Simulation summary

compound & symmetry & system & method & remark & result & measured \\
\hline
Ag3AuS2 & R32 & - & PET-OMAD-S+D3(BJ) (machine-learned potential) & - & V/N 22 A^3/atom & Ag3AuS2 (P4132): volume = 19.13 Å³/atom (diffraction) \\
SnHf4O9 & C2 & - & AM05 & doubtful: it includes the strain energy of another functional's geometry & enthalpy of formation -3.1 eV atom⁻¹ & - \\
Mg4Cl3FAt4 & I-42m & - & DFT (LDA) & - & V/N 26 A^3/atom & - \\
BeZn3S2Te2 & Amm2 & - & EV93 & - & CBM effective mass 0.25 mₑ & - \\
ordered Mg0.25Zn0.75O & Amm2 & - & PBEsol+D3(BJ) & - & calculated smallest direct gap 1.440 eV & Mg0.25Zn0.75O (alloy, wurtzite, P63mc): band gap = 3.8 eV (film, 300 K, optical absorption) \\
B5P3AsSb & R3m & [1-100], [0001] shear strain component = +1.8% & GFN1-xTB (tight binding) & - & E_strained − E_unstrained 1.346 meV/atom; tangential stress 1.821 GPa & - \\
lanthanum aluminum germanide (LaAlGe) & P-6m2 & - & MS1 & doubtful & mean carrier speed at the Fermi energy 3.695 10⁵ m/s & - \\
IrRh & P-6m2 & - & DFT (PBEsol) & - & V/N 14 A^3/atom & - \\
K2CrH5 & P4/mmm & - & DFT (PBEsol) & - & cell parameter a 5.946 Å; length of lattice vector c 3.519 Å; mass per unit volume 1.805 g cm⁻³; average nearest-neighbor distance 1.988 Å & - \\
ordered Ga0.5Al0.5As0.5Sb0.5 & Pmm2 & pressurized to 3 GPa & DFT (PBEsol) & - & V/N 25 A^3/atom & - \\
Al5P4As & R3m & - & DFT (r2SCAN) & - & enthalpy of formation -0.7 eV atom⁻¹ & - \\
ordered In0.5Ga0.5S0.25Se0.75 & Pm & -2% biaxial strain parallel to (001) & r2SCAN+D3(BJ) & without LO-TO splitting & highest optical phonon frequency at Γ 315 1/cm & - \\